Simulation summary

compound	space group	theory	remark	min. E_g^dir (G0W0, HSE06 start) [eV]	minimum direct gap minus fundamental gap (G0W0 on HSE06) [eV]	observed
ordered Mg₀.₅Cd₀.₅Se	P4̄m2	G0W0@HSE06	-	3.27	0.00	-
anti-Ruddlesden-Popper Sr₄Sb₂O	-	G0W0@HSE06	-	2.29	0.16	-
BeZnTe₂	I4̄2d	G0W0@HSE06	-	3.40	0.08	-
Zn2SeS	P-4m2	G0W0@HSE06	-	3.41	0.00	-
PtBa₂H₆	Cmce	G0W0@HSE06	-	3.35	0.04	-
GaBaF₅	P2₁2₁2₁	G0W0@HSE06	-	11.32	0.00	-
Zn5Se4S	I-4	G0W0@HSE06	-	3.15	0.00	ZnS0.2Se0.8 (P63mc): band gap 2.84 eV (nanostructure, UV-vis absorption edge)
brownmillerite In₂Sr₂O₅	Ima2	G0W0@HSE06	-	3.23	0.00	-
LaNb7O12	P21/c	G0W0@HSE06	-	1.17	0.00	-
SrIn2P2	P63/mmc	G0W0@HSE06	-	1.21	0.00	-
PrKSiS₄	P2₁	G0W0@HSE06	4f levels left out	4.85	0.06	-
scheelite-type WCaO₄	-	G0W0@HSE06	-	6.91	0.00	-